DFT results

Within r²SCAN, the (010) surface of Cs16Hg7BeI8Br24 in Cm (remark: perhaps lowered by a distortion) is found to have a surface energy σ of 0.30 J/m².

Within r²SCAN, the point defect $\mathrm{V_{Y}}$[0] in CoNiY in Imma (at the Y-rich extreme) is found to have an E$_f$ of 0.58 eV.

Within r²SCAN, the CuLi$_{15}$O$_{48}$Ta$_{16}$(001) surface in P-1 is found to have a surface energy σ of 0.63 J/m².

Ba$_5$O$_{14}$Sc$_6$ in Cmc2$_1$ was studied in HSE, where its calculated minimum direct band gap equals 5.06 eV.

Within r²SCAN, Ba$_2$O$_6$SrU in P2$_1$/c is found to have a mean atomic volume of 17.4 A^3/atom.

BN$_3$Zr$_4$ in Cmmm was studied in r²SCAN, where its calculated energy band gap equals 0.00 eV.

cubic SnTe was studied in r²SCAN+rVV10, where its minimum site-exchange energy of two unlike atoms equals 1.56 eV.

C$_2$MoZr in P6$_3$/mmc was studied in r²SCAN, where its mean atomic volume equals 11.4 A^3/atom.

O'3-NaNiO2 in C2/m was studied in r²SCAN+U, where its shear modulus G equals 81 GPa and its Young's modulus equals 199 GPa.

Within r²SCAN, BMoTa in Cmcm is found to have a magnetic moment per atom of 0.00 μB/atom.

Within r²SCAN+U, CuO$_{48}$Sr$_7$W$_{16}$ in P1 is found to have a magnetic moment per atom of 0.21 μB/atom.

Within r²SCAN+rVV10, Al$_3$C$_3$Lu in P6$_3$/mmc is found to have a calculated density of 5.75 g/cm^3, an energy above the lowest-energy combination of other phases of -87 meV per atom and an atomization energy per atom of 6.05 eV per atom.

PrZr6Sb7O24 in P1 was studied in HSE06 with spin-orbit coupling where it matters, over all directions (remark: without spin-orbit coupling), where its effective mass of electrons equals 1.44 m0.

Ag$_3$BiSe$_4$ in P-1 was studied in r²SCAN+rVV10, where its calculated density equals 7.29 g/cm^3, its energy above the lowest-energy combination of other phases equals 110 meV per atom and its atomization energy per atom equals 2.95 eV per atom.

O$_5$Ra$_3$Si in I4/mcm was studied in r²SCAN, where its bulk elastic modulus equals 75 GPa.

Sc2GeTe4 in C2/m was studied in r²SCAN+rVV10, where its shear modulus G equals 29 GPa and its Young's modulus equals 69 GPa.

Li8Te2O9 in P-1 was studied in HSE, where its calculated energy band gap equals 4.61 eV.

The (100) surface of double perovskite Sr2AlTaO6 in Fm-3m was studied in r²SCAN+rVV10 (remark: from the mean of two faces 2.1 eV apart; about 0.8 eV more on a face of like energy), where its ionization potential (semilocal DFT) equals 5.28 eV and its electron affinity χ from a semilocal functional equals 1.10 eV.

BaO$_3$Si in P2$_1$/c was studied in r²SCAN+rVV10, where its magnetic moment per atom equals 0.00 μB/atom.

CuRh$_2$Sm$_2$ in Immm was studied in r²SCAN+rVV10, where its mean atomic volume equals 19.7 A^3/atom.

Within RPBE, the Ni$_3$W(001) surface in Pmmn is found to have a CO adsorption energy (RPBE) of -1.606 eV.

Within r²SCAN, Co$_5$Ga$_2$Mn in P4/mmm is found to have a magnetic moment per atom of 1.28 μB/atom.

Ca$_3$PbSe$_4$ in Pmmm was studied in an estimate of Ce³⁺'s light (r²SCAN+U ΔSCF and a learned potential's force constants, scaled to measurement), where its est. Ce(III) 5d-to-4f transition energy in emission equals 2.52 eV.

Within r²SCAN, the B$_2$HgO$_6$Sn(10-14) surface in R-3 is found to have a non-dissociative H$_2$ adsorption energy with the r2SCAN functional of -0.15 eV.